DFT results

delafossite AgCrO2 [R-3m] by r2SCAN+U -> mean atomic volume 12 Å3/atom [experimental value: volume 11.90 Å³/atom (diffraction)]
spinel CuTi2S4 [Fd-3m] by DFT-LDA -> density 4.09 g/cm³, density of states at the Fermi level 0.60 per eV per atom